[MACE-MPA-0 (machine-learned potential)] MgZrIrCo in F-43m, #216, -1.5% biaxial strain in the (110) plane: mean atomic volume = 15.7 Å^3/atom
[r2SCAN0] antimony(V) sulfide in C2/c, #15: mean atomic volume = 24.9 Å^3/atom
[r2SCAN meta-GGA] chalcopyrite-type CuPN2, -3.6% uniaxial strain along [001], other dimensions held: nearest-neighbor distance averaged over all atoms = 1.742 Å, minimum first-shell distance around Cu = 2.073 Å, largest Cu–ligand distance in the first coordination shell = 2.073 Å
[HSE06 hybrid DFT] CaLaRuCu in Amm2, #38: Hill-averaged shear modulus GH = 21.51 GPa, modulus of elasticity (Hill average) = 56.89 GPa, νH = 0.323, longitudinal wave velocity of the polycrystalline aggregate = 3.679 km/s, vt (polycrystal) = 1.882 km/s, θD from the mean sound velocity = 219.2 K
[DSH] ordered Sc0.75In0.25N in Cmmm, #65, +4.5% biaxial strain in the (001) plane: theoretical Eg = 1.77 eV
[r2SCAN meta-GGA] La2SSeH2 in P-3m1, #164, on the lattice of Y2SSeH2 (remark: without LO-TO splitting): maximum zone-center phonon frequency (no LO-TO splitting) = 1337 1/cm
[DFT-LDA] AgHI2 in I4/mcm, #140: theoretical Eg = 0.72 eV
[AM05] TaMo4 in I4/m, #87, +3.6% biaxial strain in the (001) plane: average DOS within approximately ±0.2 eV of the Fermi level = 0.534 states/eV per atom, elastic strain energy = 61.37 meV atom⁻¹, direction-averaged in-plane stress σip (positive for tension) = 16.42 GPa
[DFT-LDA] Cu2ZnSnS4 in I-4, +2.4% biaxial strain in the (001) plane: mean atomic volume = 19.2 Å^3/atom [measured: unstrained Cu2ZnSnS4 (I-4): volume 20.02 Å³/atom (293 K, diffraction)]
[AM05] Rb3NaCuI5 in Imm2, #44: orientationally averaged effective hole mass (harmonic average) = 1.102 m_e
[r2SCAN+D3(BJ)] Cs2AuI in P4/mmm: mean atomic volume = 42.8 Å^3/atom
[r2SCAN meta-GGA] brownmillerite Sr2In2O5 in Ima2, #46, -1.6% uniaxial strain along [100] (remark: without LO-TO splitting): maximum zone-center phonon frequency (no LO-TO splitting) = 677 1/cm
[DFT (PBEsol)] SrBe2PAs in I4mm, #107 (remark: doubtful): low-frequency dielectric constant = 28.5
[r2SCAN meta-GGA] In2AlGaAs2Sb2 in Pm, #6, -3% biaxial strain in the (001) plane: mean atomic volume = 27.6 Å^3/atom
[MACE-MPA-0 (machine-learned potential)] SrNi2Si2 in I4/mmm, #139, -2.4% biaxial strain in the (001) plane: softest optical mode frequency at q = 0 (negative if unstable) = 112.1 1/cm
[HSE06 hybrid DFT] MgHg2Zn3Te6 in P3m1, #156: softest optical mode frequency at q = 0 (negative if unstable) = 18.11 1/cm
[PET-OMat-S (machine-learned potential)] LaNiGe in I41md: mean atomic volume = 21.2 Å^3/atom
[DFT (PBEsol)] TiMoCu in P4/nmm, #129, +1.5% biaxial strain in the (100) plane: theoretical Eg = 0.00 eV
[DFT (PBEsol)] BaBeSi in Pnma, #62 (remark: without LO-TO splitting): maximum zone-center phonon frequency (no LO-TO splitting) = 550 1/cm
[r2SCAN+D3(BJ)] 4H-Ag in P63/mmc: average DOS within approximately ±0.2 eV of the Fermi level = 0.262 states/eV per atom, average Fermi velocity = 14.29 10⁵ m/s
[MACE-MPA-0 (machine-learned potential)] Ta8MnMo in P-1, at 7.5 GPa (remark: without LO-TO splitting): maximum zone-center phonon frequency (no LO-TO splitting) = 244 1/cm
[SCAN+rVV10] PbZnSe2 in I-42d, #122: orientationally averaged effective hole mass (harmonic average) = 1.020 m_e
[r2SCAN meta-GGA] Ta3W2 in I4/mmm, #139, on the lattice of Ta3Nb2: theoretical Eg = 0.00 eV
[mBJ] beta-TaNO in P21/c: theoretical Eg = 3.07 eV [measured: band gap 2.4 eV]